Computed values

AsBePSn (space group Cc, No. 9) was studied in r2SCAN meta-GGA, where its lattice parameter a equals 7.793 Å, its unit-cell parameter b equals 7.793 Å, its unit-cell parameter c equals 6.755 Å, its calculated density equals 4.615 g/cm3, its average nearest-neighbour interatomic distance equals 2.298 Å and its angle between the a and c axes of the conventional cell equals 125.0 deg.

Mo2Ta2W3 (space group R-3m, No. 166) (-1% equibiaxial strain in (0001)) was studied in HSE12s, where its cell volume per atom equals 16 Å³/atom.

Ba2O6RuSc (space group Fm-3m, No. 225) was studied in DFT (PBEsol) (remark: not the ground state), where its density of electronic states g(E) within roughly 0.2 eV on either side of the Fermi level equals 0.273 states/eV per atom and its spin polarisation of the electronic states near the Fermi level equals 45.24 %.

ordered Rb0.5K2.5As (space group P3m1, No. 156) was studied in r²SCAN0, where its computed smallest valence-to-conduction band gap at the same k-point equals 1.523 eV.

Li2S4SnZn (space group P-42c, No. 112) was studied in r2SCAN meta-GGA, where its electron effective mass equals 0.37 mₑ.

TiNiAl3 (space group P3m1) was studied in HSE06 hybrid DFT, where its computed bandgap equals 0.0 eV.

TaW7 (space group C2/m, No. 12) was studied in HSE06 hybrid DFT, where its computed bandgap equals 0.0 eV.

CO2 (carbon dioxide) (space group Pbcn, No. 60) (at 4.5 GPa) was studied in r²SCAN+rVV10, where its cell volume per atom equals 11 Å³/atom. Experimentally, CO2 (Pa-3) at ambient pressure has a volume of 14.82 Å³/atom (150 K, diffraction).

Within r2SCAN meta-GGA, Al5N2Sb3 (space group Cm) (on the lattice of Ga5N2Sb3) is found to have an average nearest-neighbour interatomic distance of 2.224 Å and a mean distance between the Al site and its first-shell neighbors of 2.251 Å.

AgNiPt4 (space group P4/mmm, No. 123) (NSP calculation) was studied in BEEF-vdW, where its density of electronic states g(E) within roughly 0.4 eV on either side of the Fermi level equals 1.269 states/eV per atom.

Within optPBE-vdW, Al3NiRu2 (space group P4/mmm, No. 123) is found to have a density of electronic states g(E) within roughly 0.2 eV on either side of the Fermi level of 0.574 states/eV per atom.

ordered Sn0.125Ge0.125Si0.75 (space group I-4, No. 82) (-1.2% equibiaxial strain in (100)) was studied in r2SCAN meta-GGA, where its computed bandgap equals 0.6 eV.